Ni (space group Fm-3m) | DFT-PBE | bulk modulus 199 GPa [lab value: bulk modulus 176 GPa (fcc, commercial purity)]
body-centered cubic Na | PW91 | density of states within about 0.2 eV of the Fermi level 0.434 states/eV per atom | mean Fermi velocity 11.34 10⁵ m/s | Drude plasma energy (mean over directions) 6.173 eV | resistivity times mean free path, ρλ (mean over directions) 14.07 10⁻¹⁶ Ω m² [lab value: plasma energy 5.7 eV (by fitting optical data)]
Na2PtH4 (space group I4/mmm), +1.5% biaxial strain in the (100) plane | DFT-PBE | mean electron mass 0.51 electron masses
O9TlW3 (space group P6mm), -1.2% biaxial strain in the (10-10) plane | DFT-PBE | density of states within about 0.4 eV of the Fermi level 0.142 states/eV per atom | mean in-plane stress, positive in tension -5.760 GPa
cubic SrSnO3 (space group Pm-3m), -2% uniaxial strain along [001] | DFT-PBE (remark: without LO-TO splitting) | top optical phonon 729 cm⁻¹
W2MoS4Se2, sheet, +1% biaxial strain in its plane | DFT-PBEsol | calculated smallest direct gap 1.659 eV
As2PbSn (space group R3m) | PBE+D3(BJ) | energy of formation 0.1 eV per atom
Co4NbTa (space group R-3m), spins ferromagnetic | BLYP (remark: doubtful: it includes the strain energy of another functional's geometry) | energy of formation -0.1 eV per atom